DFT results

BeZnSn2As4 in I-4 by DFT (PBEsol) → bulk modulus 64 GPa
SrCu4Sn in F-43m, Ag-for-Cu substitution (Ag_Cu), 1 of 16 replaced by DFT (PBEsol) → substitution energy E_sub -0.1 eV
ThPt4Ge12 in Im-3, neutral Th self-interstitial (Th_i), 34-atom supercell, elemental reference states by DFT (r2SCAN) → formation enthalpy 0.3 eV
ordered Cd0.5Hg0.5O(11-20) surface in R-3m, 3.5-Å-thick slab by hybrid DFT (HSE06) → theoretical band gap 2.9 eV
PtNi2, (001) thin film, thickness of about 11 Å, with substitution of the outermost Ni by Fe by hybrid DFT (HSE06) (remark: doubtful: the cells may be in different spin or electronic states, so their differences needn't come from the stated change) → WF 4.7 eV
gallium(II) sulfide in C2/m, freestanding sheet, 1 ML by r2SCAN+D3(BJ) → average distance from each atom to its closest neighbor 2.332 Å, vertical distance between the top and bottom atoms 5.040 Å, cell parameter a 3.582 Å, b-axis length 21.41 Å
MgScInS4 in Imma, Cl-for-S substitution (Cl_S) (next to 1 In, 1 Mg and 2 Sc), 1 of 16 replaced by DFT (PBEsol) → substitution energy E_sub -0.2 eV
CaCu2O2 in I41/amd, Co-for-Cu substitution (Co_Cu), x_Co = 25% by mBJ → theoretical widest DOS gap near the Fermi level EF 1.645 eV, theoretical HOMO-LUMO energy gap ΔEHL 1.645 eV
BaTeI(010) surface in Immm, 9.7-Å-thick slab by EV93 → theoretical direct band gap 1.381 eV
RbNa2H3 in Immm, (010) surface, 9.5 Å film by hybrid DFT (HSE06) → height difference between the highest and lowest nuclei in the film 7.296 Å, minimum distance between any two atoms 2.202 Å
Bi2In2Sb2Te9 in Cm by r2SCAN+D3(BJ) → cell parameter a 20.85 Å, b-axis length 4.306 Å, lattice constant c 14.22 Å, ρ 6.827 g/cc, average distance from each atom to its closest neighbor 2.989 Å, ∠(a, c) of the conventional cell 129.0 deg
RhPtNi2 in P4mm by PBEsol+DMFT → max. long-lived d moment (PM state) 0.317 μB, instantaneous d-shell moment (maximum over sites) 1.265 μB, quasiparticle mass renormalization 1.661
lithium peroxide(11-20) surface in P-6m2, 4.7-Å-thick slab by hybrid DFT (HSE06) → theoretical direct band gap 3.443 eV; vs experiment: bulk LiO (P63/mmc): optical gap 3.0 eV (powder, 295 K, UV/Vis diffuse reflectance)
Mg2Zn3SSe4 in R3m by hybrid DFT (HSE06) → atomic volume 24 A^3/atom
Ga2AlN2As in Pm, neutral Al-on-Ga antisite (site 3 of 4), 24-atom cell, from the pure elements by SevenNet-0 (machine-learned potential) → formation enthalpy -1.2 eV
pseudobrookite-type magnesium dititanate, W-for-Mg substitution (W_Mg), 1 of 6 replaced by DFT (PBEsol) (remark: doubtful: the moment doesn't fit the electron count, so bands are partly filled on this k-mesh) → total spin magnetic moment of the cell 3.44 μB, highest spin magnetic moment among all atomic sites 0.745 μB
ordered V3W0.5Mo0.5 in Amm2, neutral H interstitial (H_i), 32-atom supercell by hybrid DFT (HSE06) → density of electronic states g(E) within roughly 0.4 eV on either side of the Fermi level 0.926 states/eV per atom
Sr3LiPd3 in Cmcm by hybrid DFT (HSE06) → atomic volume 26 A^3/atom
Hf2Co3Ge, (10-10) film, about 9 Å thick (on the ordered crystal's own axes), with Cu for the outermost Co by hybrid DFT (HSE06) → density of electronic states g(E) within roughly 0.2 eV on either side of the Fermi level 0.423 states/eV per atom
SrAl2Te4 in I422 by PET-OMAD-S (machine-learned potential) → atomic volume 32 A^3/atom
Ti2Ga in I4/mmm, Sn-for-Ga substitution (Sn_Ga), 1 of 9 replaced by BEEF-vdW (remark: doubtful: it includes the strain energy of another functional's geometry) → substitution energy E_sub 0.3 eV
Co2AlSi2(10-10) surface in P-3m1, 13.5-Å-thick slab by DFT (r2SCAN) → WF 4.8 eV
Cu2HgSiSeTe3(010) surface in Cm, 12.8-Å-thick slab by OFR2 (remark: doubtful: the cells may differ in a second way, such as a distortion that only some of them made, so their differences needn't come from the stated change) → ionization potential 5.1 eV
Mg4Pd5Au(110) surface in P4/mmm, 6.8-Å-thick slab by HSE03 (remark: doubtful: it includes the strain energy of another functional's geometry) → surface formation energy 1.1 J m-2
Fe2Pd3Ni(100) surface in C2/m, 3.9-Å-thick slab by hybrid DFT (HSE06) → WF 4.1 eV
Sc3Rh4Zn(10-10) surface in R-3m, 3.8-Å-thick slab by HISS → WF 3.7 eV
NbMoSe4 in R3m, neutral Nb-on-Mo antisite, 24-atom cell by HSE06+D3(BJ) → density of electronic states g(E) within roughly 0.4 eV on either side of the Fermi level 0.449 states/eV per atom
Hf3Ti3GeSi2 in P-62m by hybrid DFT (HSE06) → density of electronic states g(E) within roughly 0.2 eV on either side of the Fermi level 0.368 states/eV per atom
LaSc2Al2(100) surface in P4/mbm, 17.0-Å-thick slab by r2SCAN+D3(BJ)-ATM+SOC → WF 4.0 eV
Sc5SiSe4S in C2/m by DFT (r2SCAN) → E_f -1.8 eV atom⁻¹
Ca3Cu2Al7(100) surface in C2/m, 13.5-Å-thick slab by DFT (PBEsol) → WF 3.6 eV
Y2Rh4AlGe3 in P-4m2, Au substituting for Rh (site 1 of 3), 12.5% Au by hybrid DFT (HSE06) → density of electronic states g(E) within roughly 0.4 eV on either side of the Fermi level 0.474 states/eV per atom